First-principles data

We ran revPBE+D3(BJ) on Al<sub>4</sub>Se<sub>3</sub>S [P3m1] (under biaxial strain of +1.5% in the (0001) plane) and found that its calculated smallest direct gap is 1.942 eV.
When AuNiS2 [R-3m] is calculated with LDA, the volume is 16.2 Å3/atom.
When Ca<sub>2</sub>Hg<sub>3</sub>Ge [R-3m] is calculated with PBE, the a is 5.898 Å, the lattice parameter c is 15.14 Å, the D<sub>calc</sub> is 8.241 g/cm3 and the mean nearest-neighbour distance is 3.135 Å.
When Ca2Ni3Si2 [Pmma] is calculated with PBE, the a is 9.033 Å, the unit-cell edge length b is 3.895 Å and the lattice parameter c is 6.922 Å.
When In<sub>3</sub>PAsSb [Imm2] is calculated with r2SCAN+rVV10, the calculated E<sub>gap</sub> is 0.29 eV.
When BaSrRu<sub>2</sub>O<sub>6</sub> [Imm2] (pressure: 20 GPa) is calculated with MACE-MPA-0 (machine-learned potential), the volume is 11.8 Å3/atom.
When Fe<sub>3</sub>Pt<sub>2</sub>Ni [P4/mmm] (keeping the Fe<sub>3</sub>Co<sub>2</sub>Ni lattice) is calculated with PBEsol, the electronic density of states near the Fermi level (within about 0.2 eV) is 1.254 states/eV per atom, the spin polarization near the Fermi level is -38.70 % and the maximum local spin moment is 2.666 Bohr magnetons.
We ran PBE+U on Sr<sub>4</sub>Fe<sub>6</sub>MoO<sub>16</sub> [Fmm2] and found that its a is 14.16 Å, its unit-cell edge length b is 14.21 Å and its lattice parameter c is 10.10 Å.
We ran PBE on In<sub>2</sub>GaAsSb<sub>2</sub> [P3m1] (uniaxial strain ∥ [1-100]: -1%) and found that its lowest zone-center optical phonon frequency (negative if imaginary) is 33.58 cm^-1.
When a freestanding sheet of Hf<sub>3</sub>S<sub>4</sub>Se<sub>2</sub> (in-plane ε<sub>xx</sub> = ε<sub>yy</sub> = +1.5%) is calculated with HSE06@PBE, the ionization potential is 6.58 eV.
We ran Stillinger-Weber (force field) on ZnHgTe2 [R3m] (-1% biaxial strain in the (0001) plane) and found that its lowest zone-center optical phonon frequency (negative if imaginary) is 45.86 cm^-1.
When Li3Ag5O4 [C2/m] is calculated with r²SCAN, the lowest zone-center optical phonon frequency (negative if imaginary) is -189.2 cm^-1.
When baddeleyite-type hafnium(IV) oxide ((001) biaxial strain, ε<sub>∥</sub> = +2.4%, ε<sub>⊥</sub> = 0) is calculated with PBEsol, the mean nearest-neighbour distance is 2.098 Å, the shortest bond length from O to its first coordination sphere is 2.065 Å and the d<sub>max</sub> from O to its first coordination shell is 2.294 Å.
We ran MS2 on rock salt indium mononitride (remark: doubtful: so small a gap may close between the k-points) and found that its calculated E<sub>gap</sub> is 0.04 eV. As measured, InN (phase not stated) has a band gap of 0.7 eV (approximate, revised value).
When 1T-HfS2 [P-3m1] (+1.5% biaxial strain in the (0001) plane) is calculated with PBE+D3(BJ) (remark: without LO-TO splitting), the highest-frequency Γ mode without LO–TO splitting is 325 cm^-1. In experiments on unstrained HfS2 (1T, P-3m1), the highest zone-centre phonon is 337.4 cm⁻¹ (single crystal, 300 K, Raman scattering).
We ran LDA on InAgO [P4/mmm] and found that its lowest zone-center optical phonon frequency (negative if imaginary) is -86.81 cm^-1.